[r2SCAN0] delafossite CuInO2 in R-3m: calculated largest energy gap near the Fermi level = 2.657 eV, calculated energy separation between the highest filled and lowest empty states = 2.657 eV
[HSE06+D3(BJ)] GaIn₃Se₂S₂ in Cm, Bi_Se (next to 1 Ga and 2 In), 1 in 6: calculated largest energy gap near the Fermi level = 0.538 eV, calculated energy separation between the highest filled and lowest empty states = 0.493 eV, total spin moment per cell = 1 Bohr magnetons, highest spin magnetic moment among all atomic sites = 0.254 Bohr magnetons
[HSE06 hybrid DFT] AgNa₂P in Cmcm, neutral Hᵢ, 32-atom cell: calculated largest energy gap near the Fermi level = 1.135 eV, calculated energy separation between the highest filled and lowest empty states = 0.000 eV
[HSE06 hybrid DFT] LaNaSe₂ in R-3m: calculated largest energy gap near the Fermi level = 3.010 eV, calculated energy separation between the highest filled and lowest empty states = 3.010 eV
[r2SCAN-L] KBaCoH6 in F-43m, neutral K vacancy, 36-atom cell: calculated largest energy gap near the Fermi level = 1.968 eV, calculated energy separation between the highest filled and lowest empty states = 0.000 eV
[RS-DDH] andalusite (Al₂SiO₅), H_O (site 4 of 4), 1 in 20 (remark: doubtful): calculated largest energy gap near the Fermi level = 3.786 eV [experiment: undoped Al2SiO5 (andalusite, Pnnm): band gap = 9.2 eV (300 K, normal-incidence specular reflectance)]
[HISS] InAl2N2P in Cm: calculated largest energy gap near the Fermi level = 1.494 eV, calculated energy separation between the highest filled and lowest empty states = 1.494 eV
[HSE06 hybrid DFT] h-lithium manganese borate, Zn_Li, 1 in 6 (remark: not the ground state; doubtful: the moment doesn't fit the electron count, so bands are partly filled on this k-mesh): calculated largest energy gap near the Fermi level = 3.141 eV, calculated energy separation between the highest filled and lowest empty states = 0.000 eV, total spin moment per cell = 30 Bohr magnetons, highest spin magnetic moment among all atomic sites = 4.579 Bohr magnetons
[r2SCAN+D4] AgAuC₄N₄ in P2/c, Zn_Ag, 1 in 4: calculated largest energy gap near the Fermi level = 2.210 eV, calculated energy separation between the highest filled and lowest empty states = 0.000 eV
[GW (G₀W₀@HSE06)] M'-yttrium orthotantalate, Sc_Ta, 1 in 4: calculated largest energy gap near the Fermi level = 3.678 eV, calculated energy separation between the highest filled and lowest empty states = 2.404 eV [experiment: YTaO4 (P2/c): optical gap = 5.1 eV (at an unstated temperature, from absorption and luminescence, on a powder)]
[PBE0] Ba3W2O9 in R-3c, Re substituting for W, 1 in 4: calculated largest energy gap near the Fermi level = 2.552 eV, calculated energy separation between the highest filled and lowest empty states = 2.340 eV, total spin moment per cell = 1 Bohr magnetons
[HISS] Ga₂In₆TeSe₇, 2D sheet: calculated largest energy gap near the Fermi level = 2.598 eV, calculated energy separation between the highest filled and lowest empty states = 2.598 eV